Computed values

| Formula | Symmetry | Case | Theory | Remark | Result | experiment |
|---|---|---|---|---|---|---|
| monoclinic intermetallic Fe5Co2Ni3 | P2/m, no. 10 | - | MEAM (force field) | - | GH 50.92 GPa; polycrystalline Young's modulus (Hill) 140.9 GPa; Poisson's ratio (Voigt–Reuss–Hill average) 0.384; isotropic aggregate VP 5.705 km/s; transverse sound velocity vt of the polycrystalline aggregate 2.479 km/s; Debye temperature from elastic constants 369.4 K | - |
| trigonal ordered HgS0.25Se0.5Te0.25 | P3m1, no. 156 | - | PBEsol | - | GH 13.39 GPa; polycrystalline Young's modulus (Hill) 36.84 GPa; elastic constant C11 67.53 GPa; elastic constant C12 43.34 GPa; elastic constant C13 35.14 GPa; elastic constant C33 81.66 GPa | - |
| In2Ga2S3Se | Pm | - | PET-MAD-S 1.6 (machine-learned potential) | - | GH 21.10 GPa; polycrystalline Young's modulus (Hill) 50.55 GPa; Poisson's ratio (Voigt–Reuss–Hill average) 0.198; isotropic aggregate VP 3.442 km/s; transverse sound velocity vt of the polycrystalline aggregate 2.112 km/s; Debye temperature from elastic constants 241.0 K | - |
| rhombohedral Zr3Mo3Si2 (zirconium molybdenum silicide) | R32, no. 155 | - | PET-OMAD-S (machine-learned potential) | - | GH 79.68 GPa; polycrystalline Young's modulus (Hill) 205.8 GPa; elastic constant C11 267.2 GPa; elastic constant C12 115.2 GPa; elastic constant C13 112.3 GPa; elastic constant C33 264.3 GPa | - |
| NaCl-type SnSe | - | - | r2SCAN | - | GH 32.31 GPa; polycrystalline Young's modulus (Hill) 80.84 GPa; elastic constant C11 138.5 GPa; elastic constant C12 11.97 GPa; elastic constant C44 19.87 GPa; Poisson's ratio (Voigt–Reuss–Hill average) 0.251 | SnSe (α, Pnma): shear modulus = 16 GPa, Young's modulus = 39 GPa, Poisson's ratio = 0.22 |
| trirutile Li2TiF6 | - | at the lattice parameters of Li2MnF6 | PET-OMat-S+D3(BJ) (machine-learned potential) | - | GH 33.35 GPa; polycrystalline Young's modulus (Hill) 85.59 GPa; elastic constant C11 97.84 GPa; elastic constant C12 64.25 GPa; elastic constant C13 38.28 GPa; elastic constant C33 115.0 GPa | - |
| monoclinic ordered Ga0.625Al0.375P0.5As0.5 | Cm, no. 8 | - | GFN1-xTB (tight binding) | - | GH 32.20 GPa; polycrystalline Young's modulus (Hill) 81.57 GPa; Poisson's ratio (Voigt–Reuss–Hill average) 0.267; empirical Vickers hardness estimate 4.862 GPa; isotropic aggregate VP 5.067 km/s; transverse sound velocity vt of the polycrystalline aggregate 2.858 km/s | - |
| monoclinic HfGeSi2O8 | Pm, no. 6 | - | MACE-MPA-0 (machine-learned potential) | - | GH 146.6 GPa; polycrystalline Young's modulus (Hill) 365.0 GPa | - |
| rhombohedral Ti2N (titanium nitride) | R-3m, no. 166 | - | PET-MAD-S 1.6 (machine-learned potential) | - | GH 65.41 GPa; polycrystalline Young's modulus (Hill) 173.6 GPa; elastic constant C11 330.4 GPa; elastic constant C12 93.08 GPa; elastic constant C13 80.35 GPa; elastic constant C33 334.6 GPa | - |
| tetragonal CsAu4Se3 (cesium gold selenide) | P4/mmm, no. 123 | - | PET-OMAD-S (machine-learned potential) | - | GH 10.15 GPa; polycrystalline Young's modulus (Hill) 28.16 GPa; elastic constant C11 50.65 GPa; elastic constant C12 40.36 GPa; elastic constant C13 37.31 GPa; elastic constant C33 45.75 GPa | - |
| trigonal intermetallic SrMg2Bi2 | P-3m1, no. 164 | - | LDA | - | GH 26.05 GPa; polycrystalline Young's modulus (Hill) 64.26 GPa; elastic constant C11 77.33 GPa; elastic constant C12 26.12 GPa; elastic constant C13 22.52 GPa | - |
| tetragonal intermetallic MnPt5Ni6 | P4/mmm, no. 123 | - | PET-OMat-S (machine-learned potential) | - | GH 79.72 GPa; polycrystalline Young's modulus (Hill) 210.8 GPa; elastic constant C11 330.0 GPa; elastic constant C12 128.6 GPa; elastic constant C13 161.4 GPa; elastic constant C33 231.8 GPa | - |
| tetragonal MoTiCN | P4/mmm, no. 123 | - | PET-OMat-S (machine-learned potential) | - | GH 123.0 GPa; polycrystalline Young's modulus (Hill) 322.5 GPa; elastic constant C11 408.9 GPa; elastic constant C12 283.3 GPa; elastic constant C13 140.1 GPa; elastic constant C33 616.9 GPa | - |
| Zr2RuN3 | P-3m1 | - | PET-OMat-S (machine-learned potential) | - | GH 136.9 GPa; polycrystalline Young's modulus (Hill) 349.7 GPa; elastic constant C11 458.6 GPa; elastic constant C12 151.2 GPa; elastic constant C13 193.4 GPa; elastic constant C33 369.1 GPa | - |
| hexagonal Hf3Co3Ge2Si | P-62m, no. 189 | - | PET-OMat-S (machine-learned potential) | - | GH 81.38 GPa; polycrystalline Young's modulus (Hill) 210.4 GPa; elastic constant C11 245.3 GPa; elastic constant C12 113.1 GPa; elastic constant C13 133.7 GPa; elastic constant C33 278.5 GPa | - |
| cubic Cu3Ge (copper germanide) | Pm-3m, no. 221 | - | PET-OMat-S (machine-learned potential) | - | GH 28.17 GPa; polycrystalline Young's modulus (Hill) 78.06 GPa; elastic constant C11 140.6 GPa; elastic constant C12 100.4 GPa; elastic constant C44 35.31 GPa; Poisson's ratio (Voigt–Reuss–Hill average) 0.386 | - |
| Ti2TaNb2N5 | C2/m | - | SevenNet-l3i5 (machine-learned potential) | - | GH 97.29 GPa; polycrystalline Young's modulus (Hill) 263.4 GPa | - |
| MgAl2ZrO6 | P4/mmm | - | SevenNet-0 (machine-learned potential) | - | GH 105.5 GPa; polycrystalline Young's modulus (Hill) 270.2 GPa; elastic constant C11 387.1 GPa; elastic constant C12 115.8 GPa; elastic constant C13 124.1 GPa; elastic constant C33 351.6 GPa | - |
| rhombohedral BaPbF6 (barium lead fluoride) | R-3m, no. 166 | - | PBEsol | - | GH 19.84 GPa; polycrystalline Young's modulus (Hill) 52.79 GPa; elastic constant C11 80.60 GPa; elastic constant C12 40.36 GPa; elastic constant C13 28.29 GPa | - |
| Hf4AlN3 | P63/mmc | - | SevenNet-l3i5 (machine-learned potential) | - | GH 70.05 GPa; polycrystalline Young's modulus (Hill) 185.4 GPa; elastic constant C11 262.9 GPa; elastic constant C12 131.1 GPa; elastic constant C13 129.3 GPa; elastic constant C33 271.0 GPa | - |
| B2 PdIn | - | - | SevenNet-l3i5 (machine-learned potential) | - | GH 7.34 GPa; polycrystalline Young's modulus (Hill) 21.55 GPa; elastic constant C11 115.2 GPa; elastic constant C12 114.8 GPa; elastic constant C44 23.56 GPa; Poisson's ratio (Voigt–Reuss–Hill average) 0.469 | - |
| tetragonal GeO2 | - | at the lattice parameters of VO2 | PET-OMat-S (machine-learned potential) | doubtful: it relaxed to a cell whose proportions differ from the given one's by over 8% | GH 102.1 GPa; polycrystalline Young's modulus (Hill) 250.7 GPa; elastic constant C11 213.0 GPa; elastic constant C12 95.17 GPa; elastic constant C13 118.2 GPa; elastic constant C33 328.6 GPa | unstrained GeO2 (P42/mnm): C12 = 188.2 GPa (single crystal, ultrasonics), C13 = 187.4 GPa (single crystal, ultrasonics); unstrained GeO2 (rutile structure, P42/mnm): shear modulus = 150.8 GPa (298 K, isotropic average), C11 = 337.2 GPa (298 K), C33 = 599.4 GPa (298 K); unstrained GeO2 (tetragonal, P42/mnm): Young's modulus = 378 GPa (isotropic average) |
| rhombohedral Li2TaSbO6 | R-3, no. 148 | - | MACE-MPA-0 (machine-learned potential) | - | GH 95.69 GPa; polycrystalline Young's modulus (Hill) 232.7 GPa; elastic constant C11 255.3 GPa; elastic constant C12 56.59 GPa; elastic constant C13 89.43 GPa; elastic constant C33 247.2 GPa | - |
| pyrite-type ZnS2 | - | - | PBE | - | GH 33.61 GPa; polycrystalline Young's modulus (Hill) 86.96 GPa; elastic constant C11 98.65 GPa; elastic constant C12 56.14 GPa; elastic constant C44 45.69 GPa | - |